According to DFT-r2SCAN, the (331) facet of TiFeRuSi (space group F4̄3m) (nonmagnetic calculation) (remark: may be polar) has a surface energy of 3.09 J m⁻². According to r²SCAN+rVV10, Cs2SiP2 (space group Ibam) has a mean atomic volume of 32.4 Å3/atom. Measurements on Cs2SiP2 (Ibam) find a volume of 32.66 Å³/atom (diffraction). According to HSE06+D3, Sb2Se3 (space group P21/c) has a mean atomic volume of 25.9 Å3/atom. In the lab, Sb2Se3 (Pnma) shows a volume of 26.92 Å³/atom (diffraction). At the DFT-r2SCAN level, Ag16Hg7AlRuSi7O32 (space group Cmm2) (remark: the magnetic order is undecided) shows a magnetic moment per atom of 0.05 Bohr magnetons per atom. At the DFT-r2SCAN level, Ru₂AlSi₂ (space group I4/mmm) shows a mean atomic volume of 13.1 Å3/atom. At the DFT-r2SCAN level, the (112) facet of Rh₃Cu₂Al₄ (space group I4/mmm) shows a work function Φ of 4.74 eV. At the r²SCAN+rVV10 level, Sn(BF₄)F (space group P2₁) shows a crystallographic density Dx of 4.10 g/cm^3, a formation energy ΔEcp relative to the most competing phases of -12 meV atom⁻¹ and a cohesive energy (E_coh) of 4.87 eV per atom. According to r²SCANh, Li₂GeO₃ (lithium metagermanate) (space group C2/m) has a calculated direct gap Eg^dir of 6.59 eV, a calculated fundamental gap including spin–orbit effects of 6.38 eV, a crystallographic density Dx of 4.49 g/cm^3 and a formation energy ΔEcp relative to the most competing phases of -42 meV atom⁻¹. When Li2GeO3 (Cmc21) is measured, the optical gap is 6.0 eV. When Li2GeO3 (orthorhombic, Cmc21) is measured, the density is 3.53 g/cm³. According to r²SCAN, with HSE06's ε∞, Gd₂O₂(SeO₄) (space group C2/c) has a low-frequency dielectric constant of 13.7. According to DFT-r2SCAN, AlGe₂AsO₈ (space group Cmmm) has a rigidity modulus of 152 GPa and a Young's modulus of 378 GPa. According to DFT-r2SCAN, HfZr2Al12C12 (space group P3m1) has a bulk elastic modulus of 181 GPa. At the DFT-r2SCAN level, Sc3Ga4Al7 (space group P4/mmm) shows a mean atomic volume of 17.4 Å3/atom.